MGGAC predicts that Sr4Ni3PdIn4 in #6 has a density of states N(E) averaged over approximately E_F ± 0.4 eV of 0.609 states/eV per atom. WC gives La2MnPt3As4 in #115 (moments aligned ferromagnetically) a net magnetization of 0.40 μB/atom. PET-OMat-S (machine-learned potential) gives YTa4Mn5 in #123 a bulk modulus B of 168 GPa. SevenNet-l3i5 (machine-learned potential) gives WPd2NiGe2 in P-4m2 a volume of 15.0 Å^3/atom. Experiment gives Cs3Nb2S11 (P21/c) a volume of 29.50 Å³/atom (diffraction). PET-OMAD-S (machine-learned potential) predicts that Cs3Nb2S11 in #15 has a volume of 29.8 Å^3/atom. LDA gives Au9In3Bi2Sb in R3 (at 2 GPa) a density of states N(E) averaged over approximately E_F ± 0.4 eV of 0.334 states/eV per atom. GGA-PBEsol predicts that NaRhS2 in #166 has a directional harmonic mean hole mass ⟨1/m_h*⟩⁻¹ of 1.346 mₑ, a Hill shear modulus of 36.10 GPa, a Young's modulus (Voigt–Reuss–Hill average) of 92.82 GPa, a C11 of 164.2 GPa and a C12 of 55.89 GPa. When unstrained Ti2N (P42/mnm) is measured, the density is 4.913 g/cm³ (X-ray density). When unstrained Ti2N (rutile, P42/mnm) is measured, a = 4.945, c = 3.034 Å. r²SCAN predicts that epsilon-Ti2N in P42/mnm (-4.5% uniaxial strain along [001]) has an a of 4.982 angstrom, a c of 2.886 angstrom, a calculated density of 5.087 g/cm3, an average distance from each atom to its closest neighbor of 2.033 angstrom, a shortest N–neighbor distance in the first coordination shell of 2.033 angstrom and a longest center-to-vertex distance in the N coordination polyhedron of 2.090 angstrom. LAK predicts that Co3BSn in #221 has a volume of 11.7 Å^3/atom. SOGGA11 predicts that Ti6ZnBi2 in #189 (using the Zr6ZnBi2 cell parameters) has a density of states N(E) averaged over approximately E_F ± 0.2 eV of 1.042 states/eV per atom. PET-OMat-S (machine-learned potential) gives Ba4AgAu2Bi in #166 a lowest Γ-point phonon frequency excluding acoustic modes (imaginary reported as negative) of 32.42 cm^-1. MS0 gives MgTi2C in #166 (remark: doubtful: it includes the strain energy of another functional's geometry) an E_f of -0.49 eV atom⁻¹. GGA-PBEsol gives Fe7InN2 in #225 ((001) biaxial strain, ε = +1.5%) a calculated density of 8.163 g/cm3, an average distance from each atom to its closest neighbor of 2.042 angstrom, a shortest In–neighbor distance in the first coordination shell of 2.667 angstrom, a longest center-to-vertex distance in the In coordination polyhedron of 2.699 angstrom and a lattice strain Δd/d_0 of the (001) planes of -0.922 %. HSE06 gives CSe2 in Cmce (at 3 GPa) a calculated smallest valence-to-conduction band gap at the same k-point of 2.103 eV. r²SCAN gives Ca2FeO3Cl in P4/nmm (+1% biaxial strain in the (001) plane) a net magnetization of 0.68 μB/atom. LDA predicts that tin carbide in #186 has a volume of 15.8 Å^3/atom.